When Al4AsSb3 [Cm] is calculated with DFT (PBEsol), the longitudinal wave velocity of the polycrystalline aggregate is 4.886 km/s, the shear sound speed (polycrystalline) is 2.732 km/s and the Debye characteristic temperature from elastic data is 299.5 K. We ran PET-OMat-S (machine-learned potential) on Co3Fe [Pm-3m] and found that its longitudinal wave velocity of the polycrystalline aggregate is 5.705 km/s, its shear sound speed (polycrystalline) is 2.952 km/s and its Debye characteristic temperature from elastic data is 441.6 K. When ordered KBr0.75Cl0.25 [Im-3m, #229] is calculated with DFT (PBEsol), the longitudinal wave velocity of the polycrystalline aggregate is 3.281 km/s, the shear sound speed (polycrystalline) is 1.822 km/s and the Debye characteristic temperature from elastic data is 195.5 K. When zincblende gallium phosphide [F-43m, #216] is calculated with GFN1-xTB (tight binding), the longitudinal wave velocity of the polycrystalline aggregate is 5.650 km/s, the shear sound speed (polycrystalline) is 3.156 km/s and the Debye characteristic temperature from elastic data is 370.3 K. When it is measured, the longitudinal speed of sound is 6.32 km/s (298 K), the transverse speed of sound is 3.75 km/s and the Debye temperature is 445 K (zincblende). When B6N3AsP2 [P31m] is calculated with MACE-MPA-0 (machine-learned potential), the longitudinal wave velocity of the polycrystalline aggregate is 9.444 km/s, the shear sound speed (polycrystalline) is 5.040 km/s and the Debye characteristic temperature from elastic data is 796.2 K. We ran SevenNet-l3i5 (machine-learned potential) on Al8AsP7 [P3m1] and found that its longitudinal wave velocity of the polycrystalline aggregate is 7.396 km/s, its shear sound speed (polycrystalline) is 3.989 km/s and its Debye characteristic temperature from elastic data is 479.4 K. When LuYOsAg [F-43m, #216] is calculated with PET-MAD-S 1.6 (machine-learned potential), the longitudinal wave velocity of the polycrystalline aggregate is 3.550 km/s, the shear sound speed (polycrystalline) is 1.749 km/s and the Debye characteristic temperature from elastic data is 213.0 K. We ran MACE-MPA-0 (machine-learned potential) on LaFeO3 (lanthanum ferrite) [Pm-3m, #221] and found that its longitudinal wave velocity of the polycrystalline aggregate is 6.723 km/s, its shear sound speed (polycrystalline) is 3.756 km/s and its Debye characteristic temperature from elastic data is 538.7 K. We ran PET-OMAD-S (machine-learned potential) on AlIn3Ga2Sb6 [P1] and found that its longitudinal wave velocity of the polycrystalline aggregate is 3.653 km/s, its shear sound speed (polycrystalline) is 1.968 km/s and its Debye characteristic temperature from elastic data is 207.1 K. When zincblende germanium carbide [F-43m, #216] is calculated with DFT-LDA, the longitudinal wave velocity of the polycrystalline aggregate is 8.277 km/s, the shear sound speed (polycrystalline) is 5.117 km/s and the Debye characteristic temperature from elastic data is 739.7 K. When ordered In0.75Al0.125Ga0.125P [Pm, #6] is calculated with MACE-MPA-0 (machine-learned potential), the longitudinal wave velocity of the polycrystalline aggregate is 5.137 km/s, the shear sound speed (polycrystalline) is 2.691 km/s and the Debye characteristic temperature from elastic data is 305.6 K. When diamond cubic silicon is calculated with DFT (PBEsol), the longitudinal wave velocity of the polycrystalline aggregate is 8.703 km/s, the shear sound speed (polycrystalline) is 5.151 km/s and the Debye characteristic temperature from elastic data is 625.0 K. Experimentally, it has a longitudinal speed of sound of 8.97 km/s, a transverse speed of sound of 5.34 km/s and a Debye temperature of 645 K (diamond, 300 K). When galena (lead sulfide) is calculated with DFT (PBEsol), the longitudinal wave velocity of the polycrystalline aggregate is 3.660 km/s, the shear sound speed (polycrystalline) is 2.074 km/s and the Debye characteristic temperature from elastic data is 229.0 K. Measurements on it find a longitudinal speed of sound of 3450 m/s (300 K, ultrasonic pulse-echo), a transverse speed of sound of 1900 m/s, or 1.9 km/s (300 K, ultrasonic pulse-echo) and a Debye temperature of 227 K (cubic, single crystal). We ran DFT (PBEsol) on L10 FeNi [P4/mmm] and found that its longitudinal wave velocity of the polycrystalline aggregate is 6.253 km/s, its shear sound speed (polycrystalline) is 3.421 km/s and its Debye characteristic temperature from elastic data is 514.5 K. When FeNi (alloy, Fm-3m) is measured, the Debye temperature is 419 K (from elastic constants, from low-temperature single-crystal elastic constants). We ran PET-OMAD-S (machine-learned potential) on In4GaAlN6 [Cm] and found that its longitudinal wave velocity of the polycrystalline aggregate is 6.108 km/s, its shear sound speed (polycrystalline) is 3.248 km/s and its Debye characteristic temperature from elastic data is 450.5 K. We ran PET-OMAD-S (machine-learned potential) on RuGe [Pm-3m, #221] and found that its longitudinal wave velocity of the polycrystalline aggregate is 5.552 km/s, its shear sound speed (polycrystalline) is 2.814 km/s and its Debye characteristic temperature from elastic data is 394.8 K. We ran MACE-MPA-0 (machine-learned potential) on In4Ga2P3Sb2As [Cm] and found that its longitudinal wave velocity of the polycrystalline aggregate is 4.171 km/s, its shear sound speed (polycrystalline) is 2.207 km/s and its Debye characteristic temperature from elastic data is 242.2 K. When germanium-I is calculated with PET-OMAD-S (machine-learned potential), the longitudinal wave velocity of the polycrystalline aggregate is 4.698 km/s, the shear sound speed (polycrystalline) is 2.729 km/s and the Debye characteristic temperature from elastic data is 317.9 K. When it is measured, the longitudinal speed of sound is 5.41 km/s, the transverse speed of sound is 3.18 km/s (298 K, quasi-isotropic) and the Debye temperature is 360 K (approximate value). When normal spinel zinc orthostannate is calculated with r²SCAN+D3(BJ)-ATM, the longitudinal wave velocity of the polycrystalline aggregate is 6.193 km/s, the shear sound speed (polycrystalline) is 2.877 km/s and the Debye characteristic temperature from elastic data is 428.1 K. We ran MACE-MPA-0 (machine-learned potential) on ordered Al0.75In0.25P0.25As0.5Sb0.25 [Pmm2, #25] and found that its longitudinal wave velocity of the polycrystalline aggregate is 5.117 km/s, its shear sound speed (polycrystalline) is 2.689 km/s and its Debye characteristic temperature from elastic data is 304.3 K. When cubic inverse perovskite Ca3SiO is calculated with DFT-LDA (remark: doubtful), the longitudinal wave velocity of the polycrystalline aggregate is 7.291 km/s, the shear sound speed (polycrystalline) is 4.521 km/s and the Debye characteristic temperature from elastic data is 550.9 K. When MgAlInTiN4 [P3m1, #156] is calculated with DFT (PBEsol), the longitudinal wave velocity of the polycrystalline aggregate is 7.325 km/s, the shear sound speed (polycrystalline) is 3.644 km/s and the Debye characteristic temperature from elastic data is 531.6 K. When ordered Zn0.25Cd0.75S0.75Se0.25 [Amm2, #38] is calculated with DFT (PBE), the longitudinal wave velocity of the polycrystalline aggregate is 4.107 km/s, the shear sound speed (polycrystalline) is 2.020 km/s and the Debye characteristic temperature from elastic data is 229.9 K. We ran DFT (PBE) on ordered SrSe0.25S0.75 [Pm-3m, #221] and found that its longitudinal wave velocity of the polycrystalline aggregate is 4.808 km/s, its shear sound speed (polycrystalline) is 2.853 km/s and its Debye characteristic temperature from elastic data is 307.1 K. We ran PET-OMat-S (machine-learned potential) on ordered Ga0.6Al0.4P0.2Sb0.2As0.6 [Cm, #8] and found that its longitudinal wave velocity of the polycrystalline aggregate is 5.016 km/s, its shear sound speed (polycrystalline) is 2.929 km/s and its Debye characteristic temperature from elastic data is 333.9 K. When Al2InGa9N12 [P31m, #157] is calculated with PET-OMat-S+D3(BJ) (machine-learned potential), the longitudinal wave velocity of the polycrystalline aggregate is 7.455 km/s, the shear sound speed (polycrystalline) is 4.339 km/s and the Debye characteristic temperature from elastic data is 632.6 K. We ran DFT (PBE) on zinc-blende GaSb [F-43m] (remark: doubtful) and found that its longitudinal wave velocity of the polycrystalline aggregate is 3.458 km/s, its shear sound speed (polycrystalline) is 1.623 km/s and its Debye characteristic temperature from elastic data is 174.2 K. Experiment gives GaSb (F-43m) a longitudinal speed of sound of 4.26 km/s (298 K), a transverse speed of sound of 2.52 km/s and a Debye temperature of 274 K (zincblende, 200 K, calorimetric). When InGa3AlBP6 [P1] is calculated with MACE-MPA-0 (machine-learned potential), the longitudinal wave velocity of the polycrystalline aggregate is 5.891 km/s, the shear sound speed (polycrystalline) is 3.237 km/s and the Debye characteristic temperature from elastic data is 395.8 K. When ordered In0.5Ga0.5P0.5Sb0.25As0.25 [Pm, #6] is calculated with DFT (PBEsol), the longitudinal wave velocity of the polycrystalline aggregate is 4.529 km/s, the shear sound speed (polycrystalline) is 2.515 km/s and the Debye characteristic temperature from elastic data is 283.9 K. We ran PET-OMAD-S (machine-learned potential) on ordered Sn0.5Si0.5Ge2N4 [Pm, #6] and found that its longitudinal wave velocity of the polycrystalline aggregate is 6.641 km/s, its shear sound speed (polycrystalline) is 3.674 km/s and its Debye characteristic temperature from elastic data is 524.4 K. We ran PBE+D3 on zincblende indium phosphide and found that its longitudinal wave velocity of the polycrystalline aggregate is 4.685 km/s, its shear sound speed (polycrystalline) is 2.555 km/s and its Debye characteristic temperature from elastic data is 285.0 K. Experimentally, it has a longitudinal speed of sound of 4.99 km/s, a transverse speed of sound of 3.103 km/s (zincblende, 300 K, one of two shear modes) and a Debye temperature of 420 K (cubic, 300 K). We ran SevenNet-0+D3(BJ) (machine-learned potential) on Na6CdCl8 [Fm-3m, #225] and found that its longitudinal wave velocity of the polycrystalline aggregate is 4.083 km/s, its shear sound speed (polycrystalline) is 2.285 km/s and its Debye characteristic temperature from elastic data is 266.2 K.